We ran PET-OMat-S (machine-learned potential) on Au3 Si1 Sn3 in Cm, No. 8 and found that its formation energy per atom is -0.08 eV per atom.
When PbTiO2Te in I4mm (at 5 GPa) is calculated with DFT (PBEsol), the calculated VBM–CBM gap is 0.00 eV.
We ran AM05 on As2 Ba1 Mn2 in I4/mmm, No. 139 (spins ferromagnetic) and found that its mean density of states in a window of roughly ±0.4 eV centred on E$_F$ is 0.764 states/eV per atom, its spin polarization near the Fermi level is -19.39 % and its maximum site-projected spin moment is 2.070 μ_B. Measurements on As2 Ba1 Mn2 (tetragonal ThCr2Si2-type, I4/mmm) find an ordered moment of 3.88 μB (for Mn, 10 K, neutron powder diffraction).
When B3 Co1 Ni2 in Cmcm, No. 63 is calculated with PET-OMat-S (machine-learned potential), the formation energy per atom is -0.27 eV per atom.